DFT-PBE gives β-TaNO a lattice parameter a of 5.009 Å, a b of 5.066 Å and a cell length c of 5.226 Å. As measured, TaNO (P21/c) has a = 4.967, b = 5.035, c = 5.183 Å (baddeleyite (monoclinic), 300 K, powder XRD, on the paper's own axes). PBE+D3 gives a neutral Sn-on-Ge antisite in Si3GeSn2 (P3m1) (24-atom cell, from the pure elements) (remark: doubtful: it includes the strain energy of another functional's geometry) a defect formation energy of 0.28 eV. MACE-MPA-0 (machine-learned potential) predicts that Ta2NbGe3Si3 (001) (No. 5) (13.4 Å film) has a surface energy of 1.58 J/m². revPBE predicts that rhombohedral Bi (R-3m) has a calculated band gap E_g of 0.00 eV. As measured, it has a smallest direct gap of 0.01 eV (0 K, L-point gap of a semimetal, indirect band overlap). DFT-PBEsol gives neutral As_i in Nb2CAs MAX phase (32-atom cell) a DOS within ~0.4 eV of E_F of 0.387 states/eV per atom. DFT (LDA) predicts that LaCu2Sn2 (100) (No. 129) (6.8 Å film) (remark: doubtful: it includes the strain energy of another functional's geometry) has a surface energy of 1.22 J/m². DFT-PBEsol predicts that Pd_Ni in HfNiSi2 (No. 31) (12.5% Pd) has a lattice parameter a of 3.862 Å, a b of 5.637 Å, a cell length c of 5.133 Å, an average of the 7 shortest interatomic distances from the doping site of 2.513 Å and a per-atom volume change ΔV/V_0 of 1.294 %. DFT-PBE predicts that CaSn3S4 (No. 221) has a volume per atom of 24.5 Å^3/atom. DFT-PBEsol predicts that neutral V_Al in CaAlAs (No. 156) (27-atom cell) has an average outward relaxation of the first-neighbor shell around the defect of -0.202 Å and a maximum atomic displacement in the host lattice of 0.689 Å. LAK gives Ta3C2N (No. 155) a DOS within ~0.4 eV of E_F of 0.633 states/eV per atom and a ΔH_mix relative to TaN (P-6m2) and TaC (P-6m2) of -16.62 meV per atom. DFT-PBE gives Pb3S2Se (No. 164) a calculated largest eigenvalue gap in the neighborhood of the Fermi level of 0.378 eV and a calculated E_LUMO − E_HOMO of 0.378 eV. DFT-PBE gives Be6MnFeCo2Zn6 (I-42m) a DOS within ~0.4 eV of E_F of 0.467 states/eV per atom, a spin polarization ratio near the Fermi energy of 1.95 % and a maximum local spin moment of 1.980 Bohr magnetons. DFT (LDA) gives Ga2AlBP4 (No. 8) (remark: doubtful: it includes the strain energy of another functional's geometry) a ΔH_f of -0.32 eV atom⁻¹. DFT-PBE predicts that neutral V_Cu in copper diphosphide (No. 14) (24-atom cell) has a calculated largest eigenvalue gap in the neighborhood of the Fermi level of 0.768 eV and a calculated E_LUMO − E_HOMO of 0.000 eV. Experimentally, undoped CuP2 (P21/c) has a band gap of 1.55 eV (optical absorption edge at room temperature). HSE06@PBE gives HfSeS (No. 8) a calculated band gap E_g of 1.62 eV. SevenNet-l3i5 (machine-learned potential) predicts that InAlGa2O6 (No. 146) has a volume per atom of 10.5 Å^3/atom.